Computed values

According to MACE-MPA-0 (machine-learned potential), Mg2Pt3O8 in R-3m (+2% biaxial strain in the (10-10) plane) has a volume of 12.3 Å^3/atom.
At the PBEsol level, Au shows a mass density of 19.26 g cm⁻³, an average distance from each atom to its closest neighbor of 2.885 angstrom, a lattice parameter along the a axis of 4.080 angstrom and an average distance from the Au site to its 12 nearest neighbors of 2.885 angstrom. In experiments on it, the density is 19280 kg/m³ (bulk) and a = 4.07 Å (fcc, 298 K).
According to rev-vdW-DF2, a 2D form of ordered GeSe0.5Te0.5 (remark: doubtful) has an effective mass of electrons of 0.36 m₀.
At the MACE-MPA-0+D3(BJ) (machine-learned potential) level, In2CrO6 in P-31m (-3% uniaxial deformation along [0001]) shows a lowest zone-center optical phonon frequency (negative if imaginary) of 46.68 cm^-1.
At the HSE06@PBE level, Sr2PbSnO6 in C2/m ((001) biaxial strain, ε∥ = +4.5%, ε⊥ = 0) shows a theoretical band gap of 1.25 eV.
At the r²SCAN level, Hf3Ti5Si8 in Pmm2 (at 10 GPa) shows a volume of 14.5 Å^3/atom.
At the r²SCAN+rVV10 level, LaYCu2Sb4 in P4mm shows a volume of 23.6 Å^3/atom.
According to PBEsol+U, normal spinel MnGa2O4 has a net magnetization of 0.00 Bohr magnetons per atom.
At the PBE level, Cs2RbI3 in I4/mmm (-1.5% uniaxial deformation along [001]) shows a theoretical band gap of 3.77 eV.
According to PBEsol, PtSn in Pm-3m has a stiffness matrix element C44 of 3.57 GPa, a VRH Poisson's ratio of 0.482, an aggregate compressional wave velocity VP of 3.251 km s⁻¹, a speed of sound (shear waves, polycrystal) of 0.602 km s⁻¹ and a ΘD (elastic) of 77.61 K.
According to PBEsol, Ta3Ru8Al in R3m has a lattice parameter along the a axis of 5.037 angstrom, a c-axis length of 24.58 angstrom, a mass density of 12.71 g cm⁻³ and an average distance from each atom to its closest neighbor of 2.640 angstrom.
According to PBEsol, WFeCu2Sb2 in P4mm has a lattice parameter along the a axis of 3.613 angstrom, a c-axis length of 7.293 angstrom, a mass density of 10.64 g cm⁻³, an average distance from each atom to its closest neighbor of 2.565 angstrom, a d_min(Cu–first shell) of 2.496 angstrom and a d_max from Cu to its first coordination shell of 2.611 angstrom.
According to PBE, ordered Cd0.8Zn0.2Te in Imm2 (remark: without LO-TO splitting) has a highest phonon wavenumber at q = 0 (without LO–TO splitting) of 163 cm^-1.
According to PET-OMAD-S (machine-learned potential), Pb2ZnSeTe2 in P3m1 (at 3 GPa) has an arithmetic mean of the Voigt and Reuss shear moduli of 18.35 GPa, a Young's modulus (Voigt–Reuss–Hill average) of 50.11 GPa, a stiffness matrix element C11 of 74.18 GPa, a stiffness matrix element C12 of 51.40 GPa, a stiffness matrix element C13 of 54.83 GPa and a stiffness matrix element C33 of 93.60 GPa.
According to PBE0@PBE, ordered Ge2.5Si0.5N4 in R-3m (-1.6% (0001) biaxial strain) has a theoretical Eg (direct) of 4.138 eV.
According to r²SCAN, MoCo3 in P-6m2 has a volume of 12.1 Å^3/atom. In the lab, MoCo3 (P63/mmc) shows a volume of 11.69 Å³/atom (diffraction).